First-principles data

With PBEsol0+SOC, we obtain for rhombohedral Pb<sub>2</sub>Hg<sub>2</sub>Zn<sub>3</sub>Te<sub>7</sub> (space group #160) a calculated band gap E<sub>g</sub> of 1.35 eV. Calculations on tetragonal TaNi<sub>2</sub>Si<sub>2</sub> (space group #139) with HSE06 hybrid DFT (remark: without LO-TO splitting) yield a highest Γ-point phonon frequency of 566 cm^-1. With M05, we obtain for tetragonal Cu<sub>2</sub>InBSe<sub>4</sub> (space group #82) a calculated band gap E<sub>g</sub> of 2.60 eV. With r2SCAN meta-GGA, we obtain for ReInAl2 (space group I4/mmm) an electronic DOS in a window of about ±0.2 eV centered on the Fermi energy of 0.382 states/eV per atom and a Fermi velocity averaged over the Fermi surface of 4.213 10⁵ m/s. Calculations on orthorhombic Ba<sub>3</sub>CaTe<sub>4</sub> (space group #65) (+2% biaxial strain in the (001) plane) with DFT (PBEsol) (remark: without LO-TO splitting) yield a highest Γ-point phonon frequency of 154 cm^-1. With r2SCAN meta-GGA, we obtain for rhombohedral InGa<sub>6</sub>P<sub>5</sub>As<sub>2</sub> (space group #160) (-1.5% uniaxial strain along [11-20]) a calculated E<sub>g</sub> (direct) of 0.797 eV. Calculations on orthorhombic Sr<sub>2</sub>AgHg (space group #38) with rev-vdW-DF2 yield a bulk modulus B of 29 GPa. As measured, unstrained YCuO2 (3-layer polytype, R-3m) has a = 3.53, c = 17.13 Å (powder). Calculations on 3R-YCuO<sub>2</sub> (+1% uniaxial strain along [11-20]) with r2SCAN meta-GGA yield a c-axis length of 16.96 Å, a mass density of 4.976 g/cm^3, a mean nearest-neighbor separation of 1.926 Å, a minimum distance from Y to its nearest neighbors of 2.280 Å, a distance from Y to its farthest first-shell neighbor of 2.290 Å and an average transverse strain of -0.242 %. Calculations on monoclinic SnGe<sub>3</sub>S<sub>2</sub>Se<sub>6</sub> (space group #6) with BEEF-vdW yield a volume of 25.8 Å³/atom. Calculations on Mg3ZnO4 (space group P3m1) (+0.75% biaxial strain in the (0001) plane) with PBE0 yield a calculated E<sub>g</sub> (direct) of 4.537 eV. With HSE06 hybrid DFT, we obtain for CsAlC2S3O3 (space group P1) a mass density of 2.896 g/cm^3, a mean nearest-neighbor separation of 1.687 Å, a lattice parameter a of 4.880 Å, a lattice constant b of 5.257 Å, a c-axis length of 8.130 Å and a mean shortest distance from O to any other atom of 1.262 Å. With r2SCAN meta-GGA, we obtain for tetragonal TaMoVCrC<sub>2</sub> (space group #99) a heat of formation of -0.30 eV atom⁻¹.